Calculated properties

Na4Mg2SeS3 (Fmm2, No. 42), [010] axis strained by +4.5%, remaining dimensions unchanged by DFT-PBEsol (remark: without LO-TO splitting) → highest zone-center phonon 316 cm-1
CaSi2 (P4132) by PET-OMat-S (machine-learned potential) → volume 21.6 Å³/atom [observed: CaSi2 (P-3m1): volume 22.25 Å³/atom (diffraction)]